Crystal  Space group  Case  Functional  Remark  Result  expt.
Sc2GaAl3N6  P3m1  neutral Sc vacancy (site 1 of 2), 48-atom cell  DFT-PBEsol  -  calculated widest gap near the Fermi level 1.183 eV; calculated gap between filled and empty levels 0.000 eV  -
Ga2Al4AsSb5  P3m1, #156  Si_Al (site 2 of 4), 1/16 substitution  hybrid DFT (HSE06)  doubtful  calculated widest gap near the Fermi level 0.559 eV  -
γ-GaSe  R3m, #160  Re_Ga (site 1 of 2), 1/14 substitution  HSE06+D3(BJ)  -  calculated widest gap near the Fermi level 1.381 eV; calculated gap between filled and empty levels 1.381 eV  undoped GaSe (R3m): band gap = 2.0 eV
CuZn2AlTe4  I-42m  Sn substituting for Al, 1 in 5  DFT (LDA)  -  calculated widest gap near the Fermi level 0.438 eV; calculated gap between filled and empty levels 0.000 eV  -
Al3AsSb2  P63mc, #186  neutral V_Al (next to 3 As and 1 Sb), supercell of 48 atoms  DD-RSH-CAM  doubtful: the run may have ended in a false, metastable or unconverged electronic or spin state  calculated widest gap near the Fermi level 0.555 eV; calculated gap between filled and empty levels 0.000 eV; net spin moment of the cell 0.500 μB; largest spin moment on one atom 0.033 μB  -
Ag3SbS2Se2  C2, #5  Te_S, 1/8 substitution  r²SCANh  doubtful  calculated widest gap near the Fermi level 0.732 eV  -
GeClBr  Pmn21, #31  -  hybrid DFT (HSE06)  -  calculated widest gap near the Fermi level 2.820 eV; calculated gap between filled and empty levels 2.820 eV  -
keatite (SiO2)  P43212  Se substituting for Si (site 1 of 2), 1 in 12  hybrid DFT (HSE06)  -  calculated widest gap near the Fermi level 5.724 eV; calculated gap between filled and empty levels 5.724 eV  undoped SiO2 (phase not stated): band gap = 9.0 eV (300 K)
Rb2Po3  Cc  Cs substituting for Rb (site 2 of 2), 1 in 12  hybrid DFT (HSE06)  -  calculated widest gap near the Fermi level 0.679 eV; calculated gap between filled and empty levels 0.679 eV  -
Cs3KAu2P2  Pm, #6  neutral V_Au, supercell of 32 atoms  hybrid DFT (HSE06)  -  calculated widest gap near the Fermi level 0.959 eV; calculated gap between filled and empty levels 0.151 eV; net spin moment of the cell 1 μB; largest spin moment on one atom 0.354 μB  -
Mg2ScBiO6  R3, #146  -  hybrid DFT (HSE06)  -  calculated widest gap near the Fermi level 3.558 eV; calculated gap between filled and empty levels 3.558 eV  -
zinc blende AlSb  -  -  HSE12s  -  calculated widest gap near the Fermi level 1.762 eV; calculated gap between filled and empty levels 1.762 eV  band gap = 1.6 eV (300 K)
Cu2MnZrS4  Fmm2, #42  Zn_Cu, 1/8 substitution  hybrid DFT (HSE06)  -  calculated widest gap near the Fermi level 2.143 eV; calculated gap between filled and empty levels 0.000 eV  -
MgCd4S3Se2  Cm, #8  Pb_Cd (site 4 of 4), 1/16 substitution  hybrid DFT (HSE06)  -  calculated widest gap near the Fermi level 1.744 eV; calculated gap between filled and empty levels 1.744 eV  -
InTaO4  I41md, #109  neutral Ta_In, supercell of 24 atoms  RS-DDH  doubtful: the run may have ended in a false, metastable or unconverged electronic or spin state  calculated widest gap near the Fermi level 3.449 eV; calculated gap between filled and empty levels 0.000 eV; net spin moment of the cell 0.250 μB; largest spin moment on one atom 0.175 μB  -
Al7As4Sb3  Imm2  neutral Al-on-As antisite (site 2 of 2), 28-atom cell  DFT-PBEsol  -  calculated widest gap near the Fermi level 0.247 eV; calculated gap between filled and empty levels 0.000 eV  Al7As4Sb3 (alloy, F-43m): band gap = 1.64 eV (film, photocurrent spectrum)
Cr3AgO8  P-1  neutral Cr vacancy (4-fold site), 36-atom cell  DFT (r2SCAN)  -  calculated widest gap near the Fermi level 0.465 eV; calculated gap between filled and empty levels 0.099 eV  -
MgCdZn2O4  P2/m, #10  Ag_Cd, 1/4 substitution  hybrid DFT (HSE06)  doubtful  calculated widest gap near the Fermi level 0.940 eV; net spin moment of the cell 1 μB; largest spin moment on one atom 0.339 μB  -
chalcopyrite CdSiAs2  -  -  hybrid DFT (HSE06)  -  calculated widest gap near the Fermi level 1.433 eV; calculated gap between filled and empty levels 1.433 eV  band gap = 1.55 eV
Cs2ThCl6  Fm-3m  K substituting for Cs, 1 in 8  r²SCAN+D3(BJ)-ATM  -  calculated widest gap near the Fermi level 5.399 eV; calculated gap between filled and empty levels 5.399 eV  -
Mg11CrSi12O36  Imm2  -  HSEsol  -  calculated widest gap near the Fermi level 3.758 eV; calculated gap between filled and empty levels 3.758 eV; largest spin moment on one atom 3.317 μB  -
HgWO4  C2/c, #15  S_O (4-fold site), 1/16 substitution  r²SCAN+rVV10  -  calculated widest gap near the Fermi level 2.335 eV; calculated gap between filled and empty levels 2.335 eV  -
K2NiF4-type Ca2SiO4  -  -  optPBE-vdW  -  calculated widest gap near the Fermi level 4.404 eV; calculated gap between filled and empty levels 4.404 eV  -
Mg2Cd2SeTe3  R3m, #160  Bi_Te (site 1 of 3), 1/12 substitution  HSE03  -  calculated widest gap near the Fermi level 0.933 eV; calculated gap between filled and empty levels 0.000 eV  -
CdMn2Br6  -  2D form  HSEsol  -  calculated widest gap near the Fermi level 4.066 eV; calculated gap between filled and empty levels 4.066 eV; largest spin moment on one atom 4.635 μB  -
TeSe2  -  P substituting for Se in a sheet, 1 in 24  hybrid DFT (HSE06)  -  calculated widest gap near the Fermi level 0.758 eV; calculated gap between filled and empty levels 0.191 eV; net spin moment of the cell 1 μB; largest spin moment on one atom 0.116 μB  -
BeP2  C2/c, #15  -  hybrid DFT (HSE06)  -  calculated widest gap near the Fermi level 1.546 eV; calculated gap between filled and empty levels 1.546 eV  -
KNaIn2I4  P2/m  -  DFT (r2SCAN)  -  calculated widest gap near the Fermi level 2.605 eV; calculated gap between filled and empty levels 2.605 eV  -
CaSi2O5  P-1  -  DD-RSH-CAM  -  calculated widest gap near the Fermi level 9.133 eV; calculated gap between filled and empty levels 9.133 eV  -
Ba3Cr2S6  R-3c, #167  neutral Ba_i, supercell of 44 atoms  hybrid DFT (HSE06)  not the ground state  calculated widest gap near the Fermi level 1.819 eV; calculated gap between filled and empty levels 1.819 eV; net spin moment of the cell 26 μB; largest spin moment on one atom 3.534 μB  -
InS  Pnnm, #58  -  DD-RSH-CAM  -  calculated widest gap near the Fermi level 2.679 eV; calculated gap between filled and empty levels 2.679 eV  band gap = 1.9 eV (single crystal, 300 K, optical measurements)
YScIn2N4  I4/mmm, #139  -  r²SCAN0  -  calculated widest gap near the Fermi level 1.851 eV; calculated gap between filled and empty levels 1.851 eV  -